Calculated properties

Task: estimate the r²SCAN result for Pt2 Zn1 Zr1 (Fm-3m).
Answer: average volume per atom 16.6 Å^3/atom

Task: estimate the r²SCAN result for Heusler Fe2VSn.
Answer: average volume per atom 13.8 Å^3/atom
In experiments on Fe2VSn (Fm-3m), the volume is 13.23 Å³/atom (diffraction).

Q: What does r²SCAN give for Rh4Ge3As (Pm)?
A: The average volume per atom is 15.2 Å^3/atom.

Task: estimate the r²SCAN result for Y3Cu2Zn4 (C2/m).
Answer: average volume per atom 19.4 Å^3/atom

Q: What does r²SCAN give for Al1 Pd1 Sr1 Zn2 (Imm2)?
A: The average volume per atom is 20.2 Å^3/atom.

Q: What does r²SCAN give for Ag1 Na2 P1 S4 (Pmn21)?
A: The average volume per atom is 22.2 Å^3/atom.

Q: What does r2SCAN+rVV10 give for EuCl3 (P21/m)?
A: The average volume per atom is 24.6 Å^3/atom.

Task: estimate the r2SCAN+rVV10 result for ordered Ba0.25Ca0.75Te (P63/mmc).
Answer: average volume per atom 34.5 Å^3/atom